Computed values

wurtzite ZnTe by LDA -> C$_{33}$ 99.95 GPa, C$_{44}$ 17.98 GPa
Ta$_2$ZrN$_3$ (#164) by PET-OMAD-S (machine-learned potential) -> shear modulus (VRH average) 111.3 GPa, Young's modulus (Voigt–Reuss–Hill average) 295.8 GPa, C$_{11}$ 430.3 GPa, C$_{12}$ 183.8 GPa, C$_{13}$ 255.1 GPa, C$_{33}$ 353.3 GPa
NbZr2O6 (I4/mmm), +2.4% biaxial strain in the (110) plane by PBEsol -> mean atomic volume 11.0 Å³ per atom
VGaGe$_2$ (#156) by PET-OMat-S (machine-learned potential) -> formation energy from the elements 0.26 eV/atom
NbVS$_4$ (#187) by LDA -> magnetic moment 0.00 Bohr magnetons per atom
2H-CuAlO2 (P63/mmc) by PBEsol -> unit cell dimension a 2.851 angstrom, unit-cell parameter c 11.29 angstrom, density ρ 5.124 g/cm3, average nearest-neighbour interatomic distance 1.869 angstrom, shortest bond length from Al to its first coordination sphere 1.908 angstrom, maximum first-shell Al–neighbour separation r$_{max}$ 1.908 angstrom [measured: a = 2.863, c = 11.314 Å; CuAlO2 (delafossite, R-3m): density = 5.06 g/cm³]
Sc2InAlN4 (P4/mmm) by PBE -> mean atomic volume 11.3 Å³ per atom
Ta$_2$LiKO$_6$ (#146) by MACE-MPA-0 (machine-learned potential) -> mean atomic volume 12.9 Å³ per atom
Mo$_4$Nb$_3$ (#12) by PET-OMAD-S (machine-learned potential) -> mean atomic volume 16.2 Å³ per atom
WNbS$_2$Se$_2$ (#156), -0.8% biaxial strain parallel to (0001) by LDA -> mean atomic volume 18.5 Å³ per atom
AuPO2 (R-3m) by PW91 -> formation energy from the elements -0.36 eV/atom
NiTi (#221), in the TiPt lattice by PBE -> DOS within ~0.2 eV of E$_F$ 1.674 states/eV per atom, mean Fermi speed 2.870 10⁵ m/s, maximum atom-resolved spin moment 0.000 μ_B